DFT results

| crystal | symmetry | system | functional | remark | theoretical band gap [eV] | measured |
|---|---|---|---|---|---|---|
| SrNiTeO6 | P312 | (11-20) surface plane, 10.0 Å film | HISS | doubtful: the cells may be in different spin or electronic states, so their differences needn't come from the stated change | 2.87 | - |
| MnMoP2 | P63/mmc | (11-20) surface, 4.8 Å film | r²SCAN | - | 0.00 | - |
| ScHfAu4 | C2/m | (010) surface plane, 3.5 Å film | r²SCAN | - | 0.00 | - |
| MoMnCo6 | Amm2 | - | PBEsol | doubtful | 0.00 | - |
| HfAuAg | - | thin (110)-oriented layer, about 8 Å thick, with Cd for the outermost Ag | HISS | - | 0.00 | - |
| FeNi2W | P4/mmm | - | HSE06 | - | 0.00 | - |
| CuPt-ordered GaP0.5As0.5 | - | (11-20) surface plane, 7.8 Å film | HSEsol | - | 1.74 | bulk GaP0.5As0.5 (alloy, F-43m): band gap 2.0 eV (300 K) |
| Sc2CuS | - | thin (110)-oriented layer, about 10 Å thick (on the ordered crystal's own axes), with Al for the outermost Sc | PBEsol | - | 0.00 | - |
| body-centered tetragonal elemental gallium | - | (110) surface plane, 6.0 Å film | HSE06 | - | 0.00 | bulk Ga (Cmce): band gap 0 eV (a metal, no gap) |
| Ti2Ru5Al3 | P2/m | (110) surface plane, 8.3 Å film | HSE06 | - | 0.00 | - |
| Pb4SeS3 | Cmmm | - | LDA | - | 0.22 | - |
| KLiTlSb | R3m | (11-20) surface plane, 7.1 Å film | HSE06 | - | 0.71 | - |